compound & symmetry & system & method & remark & result & experiment \\
\hline
Ga4PAs2Sb & I-4 & - & DFT (PBEsol) & - & elastic tensor component C$_{13}$ 47.84 GPa; elastic tensor component C$_{33}$ 105.8 GPa; elastic tensor component C$_{44}$ 52.37 GPa; ν$_{VRH}$ 0.244; Vickers hardness (empirical model) 6.260 GPa; polycrystalline longitudinal elastic wave velocity v$_l$ 4.865 km s⁻¹ & - \\
monoclinic ThMgLi$_2$Te$_4$ & P2/m, monoclinic & - & hybrid DFT (HSE06) & - & elastic-constant Debye temperature T$_D$ 195.5 K & - \\
rhombohedral AlKSbH & R3m, rhombohedral & - & M06-2X & - & calculated bandgap energy 4.05 eV & - \\
W2IrNi & Pmm2 & -1.5% uniaxial strain along [100] & DFT (r2SCAN) & without LO-TO splitting & highest optical phonon frequency at Γ 229 cm-1 & - \\
InGa2AlAs4 & Pmm2 & - & DFT (PBEsol) & without LO-TO splitting & highest optical phonon frequency at Γ 364 cm-1 & - \\
FeRh2Sn & I4/mmm & - & DFT (r2SCAN) & not the ground state & formation enthalpy -0.32 eV atom⁻¹ & - \\
defect chalcopyrite In$_2$CdTe$_4$ & - & at 2 GPa & DFT (PBEsol) & - & cell volume per atom 32.4 Å3/atom & In2CdTe4 (I-4) at ambient pressure: volume 34.10 Å³/atom (diffraction) \\
ZrVAs2 & P63mc & - & PBEsol+DMFT & not the ground state & maximum dynamically screened moment of a d shell in the paramagnetic state 2.122 μ_B; max. d-shell μ$_{inst}$ 2.628 μ_B & - \\
fcc Cu & - & -2% uniaxial strain along [001] & r²SCAN+D3(BJ)-ATM & - & electronic density of states near the Fermi level (within about 0.2 eV) 0.283 states/eV per atom; mean magnitude of the group velocity on the Fermi surface 11.45 10⁵ m/s; intraband plasma frequency ω$_p$ (isotropic average) 9.330 eV; ab-plane unscreened plasma frequency 9.341 eV; c-axis Drude plasma frequency 9.307 eV; directionally averaged resistivity–mean free path product 6.505 10⁻¹⁶ Ω m² & unstrained Cu (Fm-3m): plasma energy 8.9 eV, plasma energy 8.8 eV (Drude fit to optical data), plasma energy 8.76 eV (Drude fit to optical data) \\
orthorhombic TeSO$_4$ & Ima2, orthorhombic & - & MACE-MPA-0 (machine-learned potential) & - & cell volume per atom 16.0 Å3/atom & - \\
orthorhombic ordered Mg$_{0.2}$Hg$_{0.8}$Se$_{0.2}$Te$_{0.8}$ & Imm2, orthorhombic & at 4 GPa & DFT (r2SCAN) & - & a-axis length 4.497 Å; cell length b 4.487 Å; unit-cell edge length c 30.81 Å; mass density 7.566 g cm⁻³; average nearest-neighbour interatomic distance 2.700 Å; d$_{min}$(Hg–first shell) 2.660 Å & - \\
trigonal OsBa$_2$O$_6$ & P-3m1, trigonal & - & DFT (r2SCAN) & - & highest Γ-point phonon frequency of the simulation cell 807.6 cm-1 & - \\
hexagonal NiCN$_2$ & P-6m2, hexagonal & at 8 GPa & BEEF-vdW & - & largest local magnetic moment (spin contribution) 1.262 μ_B & - \\
rhombohedral MoNbCN & R3m, rhombohedral & at 2.5 GPa & optB86b-vdW & - & electronic density of states near the Fermi level (within about 0.2 eV) 0.423 states/eV per atom; mean magnitude of the group velocity on the Fermi surface 4.862 10⁵ m/s & - \\
monoclinic CdSn$_2$O$_2$Cl$_2$ & C2/m, monoclinic & - & rVV10 & without LO-TO splitting & highest optical phonon frequency at Γ 426 cm-1 & - \\
RbMgP & P4/nmm & - & PBEsol+D3 & - & directionally averaged hole effective mass (harmonic mean) 0.700 m₀ & - \\
tetragonal InTlCuAgSe$_4$ & I-4, tetragonal & - & PET-OMat-S (machine-learned potential) & - & cell volume per atom 27.7 Å3/atom & - \\
orthorhombic InAuNiPd & Pmmm, orthorhombic & -2% biaxial strain in the (001) plane & SevenNet-0 (machine-learned potential) & doubtful: it relaxed to a cell whose proportions differ from the given one's by over 8% & cell volume per atom 15.9 Å3/atom & - \\
trigonal Ge$_5$Si & P3m1, trigonal & +1.6% uniaxial strain along [0001] & hybrid DFT (HSE06) & - & calculated bandgap energy 0.89 eV & - \\
tetragonal SnZnTi$_2$ & I-4m2, tetragonal & - & PET-OMat-S (machine-learned potential) & - & formation enthalpy -0.23 eV atom⁻¹ & - \\
V5Ag & Cmmm & - & DFT (PBEsol) & - & electronic density of states near the Fermi level (within about 0.2 eV) 0.946 states/eV per atom; G$_H$ 68.10 GPa; Young's modulus E in the Hill approximation 181.9 GPa; intraband plasma frequency ω$_p$ (isotropic average) 3.966 eV; directionally averaged resistivity–mean free path product 10.10 10⁻¹⁶ Ω m²; ν$_{VRH}$ 0.336 & - \\
pyrochlore Hf$_2$Y$_2$O$_7$ & Fd-3m, cubic & - & DFT (r2SCAN) & without LO-TO splitting & highest optical phonon frequency at Γ 800 cm-1 & - \\
orthorhombic ordered BeCdSe$_{0.5}$Te$_{1.5}$ & Fmm2, orthorhombic & - & DFT (PBEsol) & - & bulk modulus B 52 GPa & - \\
orthorhombic TaLu$_3$N$_4$ & Cmmm, orthorhombic & - & PET-OMAD-S (machine-learned potential) & - & formation enthalpy -1.62 eV atom⁻¹ & - \\
tetragonal ZnEu & P4/mmm, tetragonal & - & PBEsol+SOC & - & net spin moment 0.00 μB per atom & - \\
rhombohedral ordered TiPtGe$_{0.5}$Si$_{0.5}$ & R3m, rhombohedral & - & rSCAN & - & directionally averaged hole effective mass (harmonic mean) 0.667 m₀ & - \\
orthorhombic ordered Ge$_{0.4}$Sn$_{0.6}$ & Imma, orthorhombic & - & PET-OMAD-S (machine-learned potential) & without LO-TO splitting & highest optical phonon frequency at Γ 224 cm-1 & - \\
B19′ TiNi & - & -2% uniaxial strain along [100] & DFT (PBEsol) & - & electronic density of states near the Fermi level (within about 0.2 eV) 0.713 states/eV per atom; mean magnitude of the group velocity on the Fermi surface 2.040 10⁵ m/s; elastic strain energy 2.016 meV atom⁻¹; uniaxial stress (+ tensile, − compressive) -2.088 GPa & - \\
orthorhombic Pd$_6$Sc$_2$ZrMg$_3$ & Immm, orthorhombic & - & hybrid DFT (HSE06) & - & formation enthalpy -0.91 eV atom⁻¹ & - \\
hexagonal ordered Cd$_{0.5}$Mg$_{0.5}$O & P6$_3$/mmc, hexagonal & - & MS2 & - & cell volume per atom 15.8 Å3/atom & - \\
Ga4Al2P5Sb & P3m1 & - & hybrid DFT (HSE06) & - & calculated bandgap energy 0.42 eV & - \\
tetragonal AlCuPd$_2$ & P4/mmm, tetragonal & - & hybrid DFT (HSE06) & - & electronic density of states near the Fermi level (within about 0.2 eV) 0.170 states/eV per atom; mean magnitude of the group velocity on the Fermi surface 7.728 10⁵ m/s & - \\